Formula & Space group & Case & Theory & Remark & Maximum site-projected spin moment [Bohr magnetons] & lab value \\
\hline
Ba2CoO4 & Pnma & - & r²SCAN & not the ground state & 2.897 & Ba2CoO4 (P21/c): ordered moment 2.69 μB (for Co, at 5 K, by neutron diffraction, on a single crystal) \\
ScFeCl6 & R3, no. 146 & free-standing 2D crystal, 2 layers & rev-vdW-DF2 & - & 3.830 & - \\
sellaite (MgF2) & - & neutral interstitial hydrogen, 24-atom cell & GGA-PBE & doubtful & 0.608 & - \\
MnPS3 & C2/m, no. 12 & free-standing 2D crystal, 1 layer & HSE06 & not the ground state & 4.501 & - \\
MnSiO4 & Cmmm, no. 65 & - & r²SCAN & - & 2.724 & - \\
cubic perovskite KMnF3 & Pm-3m, no. 221 & - & GGA-PBEsol & - & 4.366 & ordered moment 5.1 μB (perovskite, for Mn, neutron diffraction) \\
K2NaGaAs2 & C2/c, no. 15 & lead substituting for gallium, 1 in 4 & mBJ & - & 0.101 & - \\
pyrochlore Cd2Ta2O7 & - & neutral tantalum-site vacancy, 44-atom cell & GGA-PBEsol & - & 0.791 & - \\